DFT results

When CuZr2 (space group C2/m, #12) is calculated with SevenNet-l3i5 (machine-learned potential) (remark: doubtful: it relaxed to a cell whose proportions differ from the given one's by over 8%), the volume is 19.7 Å³ per atom. Measurements on CuZr2 (I4/mmm) find a volume of 19.33 Å³/atom (diffraction).
We ran GGA-PBEsol on the (0001) surface of Ni3Sn (space group P63/mmc) (10.5 Å film) and found that its surface energy is 1.67 J/m².
We ran GGA-PBE on a N atom occupying an O lattice site (N_{O}) (site 3 of 6) in TaVO5 (space group Pmm2, #25) (5% N) (remark: doubtful: the moment doesn't fit the electron count, so bands are partly filled on this k-mesh) and found that its net spin moment of the cell is 0.875 μB and its largest spin moment on one atom is 0.320 μB.
We ran LDA on a 2D sheet of ZrTiSe4 (space group P2/m, #10) (2 layers) (remark: doubtful) and found that its density of states within about 0.2 eV of the Fermi level is 0.185 states/eV per atom.